Cu2TlSe2 (space group I4/mmm)
functional: r2SCAN
volume: 21.3 Å³ per atom

Ti3C2 MXene (space group P63/mmc), pressurized to 6 GPa
functional: PBEsol
volume: 11.6 Å³ per atom

wurtzite GaN, ε_biax = +2% in the (0001) plane
functional: Stillinger-Weber (force field)
volume: 11.8 Å³ per atom
experiment: unstrained GaN (P63mc): volume = 11.52 Å³/atom (diffraction)

YNbO4 (space group Imm2)
functional: PBE
volume: 22.2 Å³ per atom
experiment: YNbO4 (C2/c): volume = 12.22 Å³/atom (diffraction)

AuAgBr2 (space group R3m)
functional: PET-MAD-S 1.6 (machine-learned potential)
volume: 29.9 Å³ per atom

zinc-blende HgSe (space group F-43m)
functional: PBEsol
volume: 28.9 Å³ per atom
experiment: volume = 28.15 Å³/atom (diffraction)

Ni2AuSn (space group Cmcm), ε_biax = -2.4% in the (001) plane
functional: PET-MAD-S 1.6 (machine-learned potential)
volume: 14.1 Å³ per atom

Hf2Au (space group I4/mmm)
functional: PBEsol
volume: 19.7 Å³ per atom
experiment: volume = 20.19 Å³/atom (diffraction)

InGa2PAs2 (space group P3m1), -1.2% uniaxial strain parallel to [1-100]
functional: PBE
volume: 24.5 Å³ per atom

Zr2GeSiO8 (space group C2)
functional: PBE
volume: 24.8 Å³ per atom

LiAlH4 (space group P-43m)
functional: PBEsol
volume: 10.7 Å³ per atom
experiment: LiAlH4 (P21/c): volume = 11.47 Å³/atom (diffraction)

BaSrVSnO6 (space group P3m1)
functional: PBE
volume: 15.7 Å³ per atom

SnGeSi2O8 (space group Imm2), pressurized to 10 GPa
functional: PBEsol
volume: 9.0 Å³ per atom

In2YAl3N6 (space group Cm)
functional: PET-OMat-S (machine-learned potential)
volume: 13.5 Å³ per atom

BaSrZr2O6 (space group Amm2)
functional: PET-OMat-S (machine-learned potential)
volume: 14.9 Å³ per atom

monoclinic CuF2 (space group P21/c), -3% uniaxial strain along [001]
functional: PBE
remark: not the ground state
volume: 12.0 Å³ per atom
experiment: unstrained CuF2 (P21/c): volume = 11.45 Å³/atom (diffraction)

PbCd4Se5 (space group Imm2), +0.75% biaxial strain in the (010) plane
functional: PBE
volume: 32.0 Å³ per atom

LaYPt4Ga4 (space group P4mm), -2% biaxial strain in the (001) plane
functional: r2SCAN
volume: 18.6 Å³ per atom

InGaNAs (space group P3m1)
functional: r2SCAN
volume: 19.0 Å³ per atom

ordered Cd0.5Zn0.5O (space group R3m), ε_biax = -0.5% in the (0001) plane
functional: PET-OMat-S (machine-learned potential)
volume: 14.5 Å³ per atom

InGaAl2Se6 (space group Cm)
functional: r2SCAN
volume: 28.3 Å³ per atom

ordered Ge0.3Si0.7 (space group R3m)
functional: GFN1-xTB (tight binding)
volume: 22.6 Å³ per atom

HfSiC2 (space group R3m), ε_biax = +1.5% in the (0001) plane
functional: SevenNet-l3i5+D3(BJ) (machine-learned potential)
volume: 13.3 Å³ per atom

ordered Mg0.75Zn0.25O (space group C2/m)
functional: PBE
volume: 9.7 Å³ per atom